Computed values

crystal & symmetry & case & functional & result & measured \\
\hline
gamma-GaSe & R3m & +3% shear strain between [11-20] and [1-100] & evGW@r2SCAN & computed smallest direct gap 2.473 eV & unstrained GaSe (R3m): band gap = 2.1 eV (Photoluminescence) \\
tetragonal Fr$_2$AsOCl$_4$F & I4mm & uniaxial strain ∥ [001]: -0.8% & HSEsol & computed smallest direct gap 3.451 eV & - \\
β-cristobalite SiO2 & I-42d & - & GW (G0W0 from PBE) & computed smallest direct gap 8.938 eV & SiO2 (P42/mnm): optical gap = 8.75 eV (single crystal, 290 K, optical absorption threshold) \\
zinc-blende cadmium monosulfide & F$\bar{4}$3m & uniaxial strain ∥ [110]: +2% & SOGGA11-X & computed smallest direct gap 3.807 eV & unstrained CdS (β, zincblende, F-43m): band gap = 2.5 eV \\
In2ZrF6 & C2/m & +1% uniaxial strain along [100] & HSE06 & computed smallest direct gap 3.934 eV & - \\
hexagonal diamond elemental silicon & - & +2% biaxial strain in (11$\bar{2}$0), no Poisson relaxation & CAM-B3LYP & computed smallest direct gap 4.377 eV; strain energy 11.95 meV/atom; ⟨σ$_∥$⟩ (tension positive) 4.794 GPa & unstrained Si (Fd-3m): smallest direct gap = 3.4 eV (300 K) \\
α-PbO2-type GeO2 & Pbcn & - & mBEEF & computed smallest direct gap 2.645 eV & GeO2 (rutile, P42/mnm): optical gap = 5.35 eV (direct-allowed transition) \\
trigonal Zr$_2$SnPtSe$_8$ & P3m1 & +1% equibiaxial strain in (0001) & r2SCAN+SOC & computed smallest direct gap 0.962 eV & - \\
CN6O & Pnma & - & r2SCAN+D3(BJ)-ATM & computed smallest direct gap 4.102 eV & - \\
Cs2LiAlCl6 & Fm-3m & - & PBE0-1/3 & computed smallest direct gap 6.801 eV & - \\
orthorhombic CdBe$_3$SeTe$_3$ & Amm2 & - & HSE06 & computed smallest direct gap 2.663 eV; hole eff. mass (directional harmonic avg.) 0.315 m_e & - \\
monoclinic Rb$_2$CuAgZn$_2$Se$_4$ & C2/m & uniaxial strain ∥ [100]: -1.6% & HSE06 & computed smallest direct gap 2.804 eV & - \\